Within GW (G0W0 from r2SCAN), InNbO4 [P21212, No. 18] is found to have a theoretical min. direct gap of 3.700 eV.

Nb3B4 [Immm] (+1.5% shear strain between [010] and [001]) was studied in PET-OMat-S (machine-learned potential) (remark: without LO-TO splitting), where its highest-frequency Γ mode without LO–TO splitting equals 733 cm⁻¹.

Within HSE06, ScRhNiIn [Imm2] is found to have a density of states N(E) averaged over approximately EF ± 0.4 eV of 0.423 states/eV per atom.

Within r2SCAN, AgZn2GaSe4 [I-42m, No. 121] is found to have a formation energy per atom of -0.69 eV atom⁻¹.

Within MS-PBEl, Mg2PbSe4 [I-42m, No. 121] is found to have a formation energy per atom of -0.74 eV atom⁻¹.

Y6C2NO3 [C2/m, No. 12] (under 4 GPa) was studied in r2SCAN+SOC, where its volume per atom equals 14.5 Å3/atom.

Within SCAN+rVV10, zinc-blende BeSe is found to have a volume per atom of 17.0 Å3/atom.

Within PBEsol, Sc3AlN [Cmmm, No. 65] is found to have a density of states N(E) averaged over approximately EF ± 0.2 eV of 0.552 states/eV per atom, a VRH shear modulus G of 74.61 GPa, a VRH Young's modulus of 181.3 GPa, a ν (Hill average) of 0.215, a longitudinal acoustic velocity (polycrystalline average) of 7.706 km/s and a transverse acoustic velocity vT in polycrystalline form of 4.643 km/s. Experimentally, Sc3AlN (cubic, Pm-3m) has a Young's modulus of 249 GPa.

Within PBEsol, CoGeN2 [P63/mmc, No. 194] is found to have a second-order elastic constant C33 of 507.9 GPa, a second-order elastic constant C44 of 99.18 GPa, a ν (Hill average) of 0.323, a longitudinal acoustic velocity (polycrystalline average) of 6.963 km/s, a transverse acoustic velocity vT in polycrystalline form of 3.560 km/s and a Debye temperature from elastic wave velocities of 550.3 K.

Within HSEsol, NaCl-type NaH is found to have a theoretical min. direct gap of 5.710 eV.

MgZnHfO4 [Imma, No. 74] was studied in PET-OMat-S+D3(BJ) (machine-learned potential), where its bulk modulus K equals 147 GPa.

Within r2SCAN50, Ba5Ta4O15 [P-3m1] is found to have a volume per atom of 14.0 Å3/atom. As measured, it has a volume of 14.29 Å³/atom (298 K, diffraction).

Al4N3P [Cm, No. 8] (+2.25% [010]/[100] shear strain) was studied in HSE06, where its theoretical min. direct gap equals 1.296 eV, its E_strain equals 1.811 meV per atom and its stress in shear equals 2.054 GPa.

CaTi2Ir2 [I4/mmm, No. 139] was studied in optB88-vdW, where its formation energy per atom equals -0.81 eV atom⁻¹.

Within PBEsol, Ba2LaNbO6 [I4/m, No. 87] is found to have a lowest optical phonon frequency at Γ (imaginary shown as negative) of -45.38 cm⁻¹.

Within PBEsol+DMFT, VSi3C4 [Cm, No. 8] is found to have a maximum long-time d-shell magnetic moment in the paramagnetic phase of 0.581 Bohr magnetons, a largest instantaneous d-shell magnetic moment of 1.778 Bohr magnetons and a ratio of the quasiparticle effective mass to the band mass of 1.483.